How well do first-principles methods describe Y5Mo2O12 (C2/m)?

Volume
- lab: 13.10 Å³/atom (diffraction)
- calculated, DFT (PBE): 13.38 Å³/atom
- calculated, r2SCAN meta-GGA: 13.16 Å³/atom
- calculated, SevenNet-0 (machine-learned potential): 13.65 Å³/atom
- calculated, r2SCAN+U: 13.18 Å³/atom
- calculated, r2SCAN+rVV10: 13.06 Å³/atom
- calculated, DFT (PBEsol): 12.93 Å³/atom